r2SCAN meta-GGA gives cubic TlIrNbLi (F4̄3m, no. 216) a computed Eg of 0.9 eV.
DFT (PBEsol) gives triclinic AuZrF₆ (P1̄, no. 2) (remark: doubtful: it includes the strain energy of another functional's geometry) a ΔEf of -2.5 eV/atom.
DFT (PBEsol) gives trigonal Ga₄N₃P (P3m1, no. 156) a DOS near EF (about ±0.2 eV) of 0.061 states/eV per atom.
r2SCAN meta-GGA gives orthorhombic MgPb₂SSe₂ (Imm2, no. 44) a directionally averaged hole effective mass (harmonic mean) of 0.238 m_e.
r2SCAN meta-GGA predicts that rhombohedral PbCs₂Se₂O₈ (R3̄m, no. 166) (constrained to the Rb₂PbSe₂O₈ lattice) has a mean nearest-neighbor separation of 1.884 angstrom and a ⟨d⟩ from the Cs site to its 10 NNs of 3.033 angstrom.
PET-OMat-S (machine-learned potential) predicts that rhombohedral MoGd₃O₆ (R3̄, no. 148) has a V/N of 15 Å^3/atom.
DFT (PBEsol) predicts that InAl3As4 (P-43m) (-1.6% uniaxial strain along [001]) has a V/N of 24 Å^3/atom.
DFT (PBEsol) predicts that Ti6Al2O (Fm-3m) has a longitudinal sound velocity vl (polycrystalline) of 7.134 km s⁻¹, a polycrystalline shear wave velocity of 3.777 km s⁻¹ and a Debye temperature (elastic) of 513.3 K.
rSCAN predicts that Sc3RbCu2O6 (C2/m) (remark: doubtful) has a directionally averaged hole effective mass (harmonic mean) of 2.311 m_e.
r2SCAN meta-GGA gives orthorhombic WTi (Cmmm, no. 65) a DOS near EF (about ±0.2 eV) of 1.318 states/eV per atom, a mean Fermi velocity ⟨vF⟩ of 4.201 10⁵ m/s, a Hill shear modulus of 59.92 GPa, an isotropic Young's modulus in the Voigt–Reuss–Hill (VRH) scheme of 163.9 GPa, a VRH Poisson's ratio of 0.368 and a longitudinal sound velocity vl (polycrystalline) of 4.887 km s⁻¹.
HSE06+D3(BJ) predicts that 2H-GaS (relaxed from P63/mmc) (remark: doubtful: it includes the strain energy of another functional's geometry) has a total-energy difference E − E_R3̄m of -5.73 meV atom⁻¹.
PBEsol+D3 gives antiperovskite SnSr₃O (Pm3̄m, no. 221) (+1.6% axial strain in the [001] direction) a frequency of the lowest Γ-point optical mode (negative values denote imaginary frequencies) of 84.05 1/cm.
vdW-DF-C09 predicts that tetragonal ZnPd₂V (P4/mmm, no. 123) (constrained to the VPd₂Au lattice) has a DOS near EF (about ±0.2 eV) of 0.638 states/eV per atom and a mean Fermi velocity ⟨vF⟩ of 4.110 10⁵ m/s.
AM05 predicts that orthorhombic Al₂TiSi (Cmcm, no. 63) has a V/N of 15 Å^3/atom.
DFT (PBEsol) gives hexagonal LiO (P63/mmc) (-0.8% biaxial strain in the (10-10) plane) a V/N of 8 Å^3/atom. Experimentally, unstrained LiO (P63/mmc) has a volume of 8.47 Å³/atom (diffraction).
MS0 gives tetragonal CdNi₂Pt₃ (P4/mmm, no. 123) (remark: doubtful) a ΔEf of -0.2 eV/atom.
DFT (PBEsol) predicts that Na2AcLuS4 (P2/m) has an εs of 16.
CAM-B3LYP predicts that AgZnSO4F (C2/c) has a B0 of 75 GPa.
r2SCAN meta-GGA gives tetragonal ordered NaIn₀.₅Ga₀.₅Se₂ (I4̄, no. 82) (under 1.5 GPa pressure) a V/N of 27 Å^3/atom.
r2SCAN+rVV10 predicts that tetragonal ordered Ti₂CoAl₁.₅Ga₁.₅ (I4/mmm, no. 139) has a DOS near EF (about ±0.4 eV) of 0.618 states/eV per atom, a spin polarisation of the electronic states near the Fermi level of -4.27 %, a largest local magnetic moment (spin contribution) of 0.690 μB and a ΔH_mix relative to Ti₂CoAl₃ (P4/mmm) and Ti₂CoGa₃ (P4/mmm) of -6.199 meV atom⁻¹.
GLLB-SC gives ZnSe a computed Eg of 2.3 eV. Measurements on ZnSe (F-43m) find a band gap of 2.7 eV (bulk).
HSE06 hybrid DFT predicts that tetragonal CoNbTi₄ (P4/mmm, no. 123) has a ΔEf of -0.1 eV/atom.
DFT (PBEsol) predicts that rhombohedral In₂GaLaO₆ (R3̄, no. 148) has a me* of 0.35 m_e.
PBEsol+DMFT gives LiNbO3-type TiZnO₃ (-3% axial strain in the [0001] direction) a maximum long-time d-shell magnetic moment in the paramagnetic phase of 0.031 μB and a largest instantaneous d-shell moment m_inst of 1.166 μB.
DD-RSH-CAM predicts that tetragonal WAg₂S₄ (I4̄2m, no. 121) (+1% axial strain in the [100] direction) has a computed Eg of 2.5 eV.
DFT (PBEsol) predicts that cubic ordered Sc₀.₇₅Al₀.₂₅N (Pm3̄m, no. 221) has a V/N of 11 Å^3/atom.
HSE06 hybrid DFT gives tetragonal Rh₃Ti₂Mg (P4/mmm, no. 123) a V/N of 15 Å^3/atom.
DFT (PBEsol) predicts that tetragonal AlIn₂NAs₂ (I4̄m2, no. 119) has a V/N of 22 Å^3/atom.
GAM gives triclinic RbCsHOCl (P1, no. 1) ((001)-plane biaxial strain: -0.75%) a computed smallest valence-to-conduction band gap at the same k-point of 2.942 eV.
DFT (PBEsol) predicts that CdAt3 (C2) has a Debye temperature (elastic) of 72.44 K.
DFT (PBEsol) gives trigonal ordered Ba₀.₅Sr₀.₅Al₂O₄ (P3̄1m, no. 162) (remark: without LO-TO splitting) an ω_max(Γ) of 924 1/cm.
SCAN predicts that tetragonal CoZn₂MnSe₄ (P4̄2m, no. 111) (-0.75% axial strain in the [001] direction) has a computed Eg of 0.5 eV.